- rock-salt VN: DFT (LDA) density of states within about 0.2 eV of the Fermi energy 0.769 states/eV per atom, average Fermi velocity 4.645 10⁵ m/s, Hill shear modulus 181.8 GPa, polycrystalline Young's modulus (Hill) 467.7 GPa, stiffness matrix element C11 745.6 GPa, stiffness matrix element C12 173.9 GPa; vs measured: shear modulus 159 GPa (isotropic average), Young's modulus 357 GPa (NaCl type); VN (Fm-3m): C11 533 GPa (film, line-focus acoustic microscopy); VN (cubic, Fm-3m): C12 142 GPa (epitaxial single-crystal film on MgO(001), 2.6 um thick, SAW velocity directional variation)
- rhombohedral CoRu₃ (R3̄m): MACE-MPA-0 (machine-learned potential) volume per atom 13.3 Å³/atom
- trigonal CdHgSTe (P3m1), -1% biaxial strain in the (0001) plane: Stillinger-Weber (force field) E_strain 1.644 meV per atom, average in-plane stress (σ_xx + σ_yy)/2 (tensile > 0) -0.901 GPa
- monoclinic TaVMoO₈ (Cm): DFT (r2SCAN) formation energy from the elements -2.52 eV per atom
- rhombohedral TlGaSeTe (R3m), +1.2% shear strain between [1-100] and [0001]: PBE+D4 (remark: doubtful: the cell may not be fully relaxed) E_strain 0.212 meV per atom, stress in shear 0.194 GPa
- orthorhombic Ag₅CrO₄ (Pmn2₁): PBE+U net magnetic moment μ 0.00 μB/atom
- rock-salt SnSe (Fm-3m): rev-vdW-DF2 Hill shear modulus 30.63 GPa, polycrystalline Young's modulus (Hill) 76.75 GPa, Hill-averaged Poisson ratio 0.253, polycrystalline longitudinal sound velocity 3.925 km/s, transverse elastic wave velocity in the polycrystal 2.257 km/s, θ_D from the mean sound velocity 247.9 K; vs measured: SnSe (Pnma): Poisson's ratio 0.37 (ultrasonic pulse echo), longitudinal speed of sound 2730 m/s (ultrasonic pulse echo), transverse speed of sound 1250 m/s (ultrasonic pulse echo); SnSe (orthorhombic distorted rock salt, Pnma): Debye temperature 188 K (300 K); SnSe (α, Pnma): shear modulus 16 GPa, Young's modulus 39 GPa
- 2H-AgCoO₂, +1.5% biaxial strain in the (0001) plane: DFT (PBEsol) E_strain 4.972 meV per atom, average in-plane stress (σ_xx + σ_yy)/2 (tensile > 0) 4.820 GPa
- tetragonal Cu₂InSb (P4/mmm), on the lattice of Ag2InSb: DFT (PBE) (remark: doubtful) density of states within about 0.2 eV of the Fermi energy 0.448 states/eV per atom
- cubic MgIn₂O₄ (Fd3̄m), on the lattice of CdIn2O4: DFT (PBEsol) wavenumber of the lowest-lying optical phonon at the Brillouin zone centre (negative if imaginary) 86.54 1/cm, average high-frequency dielectric constant 4.202, directionally averaged long-wavelength refractive index 2.050, signed birefringence (n_ε − n_ω) 0.000
- IrMoO5 (Amm2), +1.5% biaxial strain in the (001) plane: SevenNet-l3i5 (machine-learned potential) E_strain 8.929 meV per atom, average in-plane stress (σ_xx + σ_yy)/2 (tensile > 0) 6.881 GPa
- Al2AsSb (P3m1): DFT (PBE) Hill shear modulus 32.32 GPa, polycrystalline Young's modulus (Hill) 81.32 GPa, stiffness matrix element C11 102.6 GPa, stiffness matrix element C12 36.30 GPa, stiffness matrix element C13 26.45 GPa
- cubic PbZrO₃ (Pm3̄m), on the lattice of BaZrO3: HSEsol computed VBM–CBM gap 3.38 eV
- PbSi5C3Ge3 (P3m1): DFT (PBE) volume per atom 17.3 Å³/atom
- rhombohedral GaInAsSb (R3m): DFT (LDA) stiffness matrix element C44 26.81 GPa
- SnGeSi2O8 (P3), +1.6% biaxial strain in the (0001) plane: DFT (PBE) average electron effective mass 0.66 m₀